According to DFT (r2SCAN), TiTaSiGe (Pmm2) (-1% uniaxial strain along [010]) has a V/N of 15.8 Å³ per atom.
Experiment gives unstrained La2O3 (Ia-3) a volume of 18.62 Å³/atom (diffraction). According to DFT (PBE), hexagonal lanthanum(III) oxide (+2% uniaxial strain along [0001]) has a V/N of 16.8 Å³ per atom.